Within AM05, RbBe4As3 (P4/mmm) is found to have a formation energy from the elements of -0.2 eV atom⁻¹.
MnP-type WP (Pnma) (-0.75% uniaxial deformation along [010]) was studied in DFT-r2SCAN, where its density of states within about 0.2 eV of the Fermi energy equals 0.367 states/eV per atom, its strain energy E_s equals 0.751 meV per atom and its tension-positive uniaxial stress equals -2.103 GPa.
Within DFT-PBEsol, V2Se3 (R-3c) is found to have a formation energy from the elements of -0.7 eV atom⁻¹.
Within EAM (force field), Fe2Pt3Ni2 (Cm) (-3% biaxial strain parallel to (010), zero out-of-plane strain) is found to have a strain energy E_s of 31.64 meV per atom and a mean biaxial stress (tension positive) of -14.67 GPa.
Within vdW-DF-cx, Ni3Pt4Cu (P4/mmm) (remark: doubtful: it includes the strain energy of another functional's geometry) is found to have a formation energy from the elements of -0.1 eV atom⁻¹.
C12H10Cl2CdN2O4 (P-1) was studied in rVV10, where its bulk modulus B equals 20 GPa.
AuAlSnSe4 (C2) (C2 order) was studied in DFT-r2SCAN, where its reflectance R at λ = 589 nm equals 28.36 %, its index of refraction at 589 nm equals 3.176, its k (589 nm) equals 0.541, its index of refraction at 193 nm equals 2.106 and its k (193 nm) equals 1.793.
Sr3V2O8 (C2) (+0.8% biaxial strain in the (001) plane) was studied in SOGGA11, where its calculated smallest direct gap equals 3.948 eV. As measured, unstrained Sr3V2O8 (R-3m) has a band gap of 3.45 eV (powder, 295 K, UV-visible diffuse reflectance).
Within DFT-r2SCAN, ScCu2Al3 (P6/mmm) is found to have an average volume per atom of 16 Å³ per atom.
Within DFT-r2SCAN, Ag2HgSnS2Se2 (Cm) is found to have a ΔE vs. Fmm2 order of -0.870 meV per atom.
NiCu4 (P42/m) (under 12 GPa) was studied in DFT-PBEsol, where its average volume per atom equals 10 Å³ per atom.
Within DFT (LDA), a 2D sheet of PbI2 is found to have an E_vac − E_CBM of 3.9 eV.
Zn2HfZrN4 (P2/m) was studied in DFT-HSE06, where its lowest q = 0 optical phonon frequency ν_opt (minus sign if imaginary) equals 55.39 1/cm.
Within optB88-vdW, InGaSe3 (R3m) is found to have a calculated bandgap energy of 0.0 eV.
Within DFT-r2SCAN, In2Ga2S5Se (C2) is found to have an electron effective mass of 0.08 m_0.
InYAl2N4 (P3m1) was studied in DFT-HSE06, where its calculated bandgap energy equals 2.4 eV.
Within GW (G0W0@r2SCAN), ε-Bi2O3 (+1% uniaxial deformation along [100]) is found to have an optical absorption threshold at 10 per micron of 4.130 eV, a reflectance R at λ = 589 nm of 15.72 %, an index of refraction at 589 nm of 2.314, a k (589 nm) of 0.000, an index of refraction at 193 nm of 2.461 and a k (193 nm) of 1.535. Experimentally, unstrained Bi2O3 (P21/c) has a refractive index of 2.45 (at 589 nm).
Pt2Ge3 (P-3m1) was studied in vdW-DF3-opt1 (remark: without LO-TO splitting), where its maximum zone-center phonon frequency (no LO-TO splitting) equals 188 1/cm.
KNaPH (P3m1) (-1.5% uniaxial deformation along [11-20]) was studied in DFT-HSE06, where its average Poisson strain equals 0.383 %.
Cs2RbAsF6 (Fm-3m) was studied in PET-MAD-S 1.6 (machine-learned potential), where its bulk modulus B equals 34 GPa.
Mg4Zn4S7Se (P3m1) (under biaxial strain of -3% in the (10-10) plane) was studied in MACE-MPA-0 (machine-learned potential), where its strain energy E_s equals 12.56 meV per atom and its mean biaxial stress (tension positive) equals -3.021 GPa.
Within vdW-DF-cx, V6Ni3Pt (Amm2) is found to have a calculated bandgap energy of 0.0 eV.
Dy2MnS5 (Pbam) was studied in DFT-PBE, where its lattice parameter a equals 7.778 angstrom, its lattice parameter b equals 10.59 angstrom and its unit-cell parameter c equals 3.720 angstrom.
HgAs2 (Pna21) (lattice fixed to that of ZnAs2) was studied in DFT-HSE06, where its calculated smallest direct gap equals 1.357 eV.
MnFe2Ge3 (Cmmm) was studied in DFT-PBEsol, where its lowest q = 0 optical phonon frequency ν_opt (minus sign if imaginary) equals 135.7 1/cm.
ZrPt2SSe5 (P3m1) was studied in DFT-r2SCAN (remark: doubtful: it includes the strain energy of another functional's geometry), where its formation energy from the elements equals -0.8 eV atom⁻¹.
Within HSEsol, LaTiO3 (Imma) (lattice fixed to that of LaGaO3) is found to have a density of states within about 0.2 eV of the Fermi energy of 0.317 states/eV per atom.
SrBi2S4 (R-3m) (R-3m site ordering, fraction of unlike pairs = 20%) was studied in DFT (LDA) (remark: doubtful: it includes the strain energy of another functional's geometry), where its formation energy from the elements equals -0.9 eV atom⁻¹.
Within PBEsol+SOC, rutile MoO2 is found to have a highest atom-resolved orbital moment m_L in absolute value of 0.067 Bohr magnetons.
InAs (P63mc) (on the lattice of InSb) was studied in DFT-r2SCAN (remark: without LO-TO splitting), where its maximum zone-center phonon frequency (no LO-TO splitting) equals 159 1/cm. Experiment gives unstrained InAs (F-43m) a highest zone-centre phonon of 214.8 cm⁻¹.
Within DFT-HSE06, CoGeF4 (C2/c) (under 3 GPa) is found to have a calculated bandgap energy of 4.5 eV.
Mn2FeCoNi2 (P3m1) was studied in PBEsol+DMFT, where its calculated bandgap energy equals 0.0 eV.